Simulation summary

EAM (force field) predicts that Ni5PtCoFe (P4/mmm, #123) (-1.2% uniaxial strain along [110]) has an energy relative to the unstrained cell of 0.916 meV/atom and a uniaxial stress, positive in tension of -2.253 GPa.
PBE predicts that ZnCd5SSe5 (Pm, #6) (+3.6% uniaxial strain along [010]) has a longest distance from Zn to its first shell of neighbours of 2.530 Å and a mean transverse strain of -1.202 %.
PBEsol gives L12 Au3Ni a bulk modulus of 184 GPa.
PET-OMat-S (machine-learned potential) gives Cu3Co7 (Amm2, #38) (-1% uniaxial strain along [010]) a volume of 11 Å³/atom.
PBEsol gives AlGa2As3 (P-4m2, #115) (P-4m2 order with 22% unlike pairs) an energy of formation of -0.3 eV/atom.
PET-OMAD-S (machine-learned potential) gives orthorhombic tridymite (SiO2) (C222_1, #20) (+1% biaxial strain in the (001) plane) (remark: without LO-TO splitting) a top optical phonon of 1231 cm-1. Measurements on unstrained SiO2 (rutile (stishovite), P42/mnm) find a highest zone-centre phonon of 967 cm⁻¹ (Raman scattering).
PBEsol gives Cs2AgInCl6 double perovskite (Fm-3m) (+2% uniaxial strain along [111]) (remark: without LO-TO splitting) a top optical phonon of 273 cm-1. In experiments on unstrained Cs2AgInCl6 (Fm-3m), the highest zone-centre phonon is 298 cm⁻¹ (powder, Raman spectroscopy).
r²SCAN predicts that BaGd (Pm-3m) (+1% biaxial strain in the (001) plane) has a mean Fermi velocity of 3.965 10⁵ m/s and a largest spin moment on one atom of 7.046 μB.
optB88-vdW predicts that SnTiBa2O6 (Amm2, #38) (remark: doubtful) has a hole mass (harmonic mean over directions) of 1.299 m_e.
LDA gives Pt8CoFe3 (P2/m, #10) (remark: not the ground state) an energy of formation of -0.1 eV/atom.
HSE06 gives CdNa6Br8 (Fm-3m, #225) (on the lattice of Na6CdCl8) a theoretical smallest direct gap of 4.623 eV.
PET-OMat-S (machine-learned potential) gives MnCoKAs2 (I-4m2, #119) an energy of formation of -0.4 eV/atom.
PBE gives ZrTi3N4 (Cmmm) (+1% uniaxial strain along [100]) a volume of 10 Å³/atom.
LAK gives PbLi6Sc (R-3m) a density of states within about 0.2 eV of the Fermi level of 0.655 states/eV per atom.
r²SCAN+rVV10 predicts that K5AgS3 (P-62m) (on the lattice of K5AgSe3) has a mean electron mass of 0.33 m_e.
PBEsol gives ordered TiSi0.5Ge0.5 (C2/m, #12) (-2.4% biaxial strain in the (001) plane) a density of states within about 0.2 eV of the Fermi level of 0.500 states/eV per atom, a mean Fermi velocity of 3.405 10⁵ m/s, an energy relative to the unstrained cell of 11.34 meV/atom and a mean in-plane stress, positive in tension of -5.347 GPa.
optB86b-vdW predicts that γ-CuBr (-1% uniaxial strain along [111]) has a lowest optical phonon at the zone centre (negative if imaginary) of 132.2 cm⁻¹.
PBE gives FeSi-type RuGe a volume of 15 Å³/atom.
RPBE+D4 predicts that GaAs has a theoretical smallest direct gap of 0.754 eV. In experiments on it, the band gap is 1.43 eV (bulk).
PET-OMAD-S (machine-learned potential) gives Ti2ZrHf3N6 (Pm, #6) (-1.5% biaxial strain in the (001) plane) an energy relative to the unstrained cell of 6.236 meV/atom and a mean in-plane stress, positive in tension of -6.206 GPa.
LDA gives SnNi2Co2Ge (P3m1, #156) (at 5 GPa) a theoretical band gap of 0.0 eV.
r²SCAN gives Bi2InN3 (P-3m1) a lowest optical phonon at the zone centre (negative if imaginary) of -152.2 cm⁻¹.
r²SCAN predicts that ordered In0.5Al1.5O3 (Cm, #8) has a theoretical smallest direct gap of 3.244 eV.
PET-MAD-S 1.6 (machine-learned potential) predicts that NbHf4N5 (I4/mmm, #139) (remark: without LO-TO splitting) has a top optical phonon of 572 cm-1.